Calculated properties

When V7Ni (I4/mmm) is calculated with r²SCAN, the reflectance at 589 nm is 64.96 %, the refractive index at 589 nm is 2.637, the extinction coefficient at 589 nm is 4.108, the refractive index at 193 nm is 0.709 and the extinction coefficient at 193 nm is 2.359.
We ran G0W0+BSE on tetragonal bismuth(III) oxybromide (P4/nmm) (-3% biaxial strain in the (001) plane) and found that its reflectance at 589 nm is 19.93 % and its refractive index at 589 nm is 2.613. As measured, BiOBr (layered BiOBr, P4/nmm) has a refractive index of 2.2 (nanostructure, at 1550 nm, in the basal plane, spectral ellipsometry).
We ran GGA-PBEsol on K₂H₄CoSe₂O₁₀ (P-1) and found that its reflectance at 589 nm is 10.65 %, its refractive index at 589 nm is 1.961, its extinction coefficient at 589 nm is 0.106, its refractive index at 193 nm is 1.678 and its extinction coefficient at 193 nm is 0.464.
We ran rev-vdW-DF2 on 2H-WTe2 (P63/mmc) (-0.75% uniaxial strain along [11-20]) and found that its reflectance at 589 nm is 47.08 %, its refractive index at 589 nm is 4.764, its extinction coefficient at 589 nm is 1.668, its refractive index at 193 nm is 1.639 and its extinction coefficient at 193 nm is 2.056.
When TaW₅Mo₄ (P4/mmm) (+1.5% biaxial strain in the (001) plane) is calculated with r2SCAN-L, the reflectance at 589 nm is 57.83 %, the refractive index at 589 nm is 3.810, the extinction coefficient at 589 nm is 3.606, the refractive index at 193 nm is 0.994 and the extinction coefficient at 193 nm is 3.090.
When Nb₃Ru (Pm-3n) is calculated with MS2, the reflectance at 589 nm is 68.36 %, the refractive index at 589 nm is 4.084, the extinction coefficient at 589 nm is 5.077, the refractive index at 193 nm is 1.228 and the extinction coefficient at 193 nm is 2.959.
We ran DFT-LDA on ordered Nb₂In₀.₅Ga₀.₅C (P-6m2) and found that its reflectance at 589 nm is 48.54 %, its refractive index at 589 nm is 3.939, its extinction coefficient at 589 nm is 2.495, its refractive index at 193 nm is 2.118 and its extinction coefficient at 193 nm is 2.659.
We ran GGA-PBEsol on MnIn12 (Im-3) (at 3 GPa) and found that its reflectance at 589 nm is 82.37 %, its refractive index at 589 nm is 2.070, its extinction coefficient at 589 nm is 6.127, its refractive index at 193 nm is 0.204 and its extinction coefficient at 193 nm is 1.973.
When Y₄LuP₅ (I4/m) (+3% biaxial strain in the (001) plane) is calculated with r²SCAN, the reflectance at 589 nm is 36.86 %, the refractive index at 589 nm is 3.432, the extinction coefficient at 589 nm is 1.450, the refractive index at 193 nm is 1.838 and the extinction coefficient at 193 nm is 2.150.
We ran TM on tetragonal TaRu and found that its reflectance at 589 nm is 50.56 %, its refractive index at 589 nm is 4.160, its extinction coefficient at 589 nm is 2.651, its refractive index at 193 nm is 1.295 and its extinction coefficient at 193 nm is 3.206.
When disilver oxide (Ag₂O) (Pnma) is calculated with LAK, the reflectance at 589 nm is 29.68 %, the refractive index at 589 nm is 2.777, the extinction coefficient at 589 nm is 1.237, the refractive index at 193 nm is 1.476 and the extinction coefficient at 193 nm is 1.199. Measurements on Ag2O (Pn-3m) find a refractive index of 2.7.
We ran GGA-PBEsol on B4P2NSb (P3m1) and found that its reflectance at 589 nm is 22.89 %, its refractive index at 589 nm is 2.785, its extinction coefficient at 589 nm is 0.347, its refractive index at 193 nm is 2.641 and its extinction coefficient at 193 nm is 3.286.
When ZrPt6Cu (P4/mmm) is calculated with r²SCAN, the reflectance at 589 nm is 59.79 %, the refractive index at 589 nm is 4.519, the extinction coefficient at 589 nm is 3.807, the refractive index at 193 nm is 1.325 and the extinction coefficient at 193 nm is 1.871.
When gamma-tellurium(IV) oxide (+2% uniaxial strain along [001], other dimensions held) is calculated with HSE, the reflectance at 589 nm is 11.51 %, the refractive index at 589 nm is 2.027, the extinction coefficient at 589 nm is 0.000, the refractive index at 193 nm is 2.178 and the extinction coefficient at 193 nm is 0.937. Experimentally, unstrained TeO2 (P41212) has a refractive index of 2.26 (at 633 nm).
When Ti₂NbMn₃ (P4/mmm) (-1.5% uniaxial strain along [001]) is calculated with MS-B86bl, the reflectance at 589 nm is 56.79 %, the refractive index at 589 nm is 5.144, the extinction coefficient at 589 nm is 3.141, the refractive index at 193 nm is 0.734 and the extinction coefficient at 193 nm is 2.615.
When CePtSi (I4₁md) is calculated with r²SCAN, the reflectance at 589 nm is 55.06 %, the refractive index at 589 nm is 2.445, the extinction coefficient at 589 nm is 3.145, the refractive index at 193 nm is 1.541 and the extinction coefficient at 193 nm is 1.931.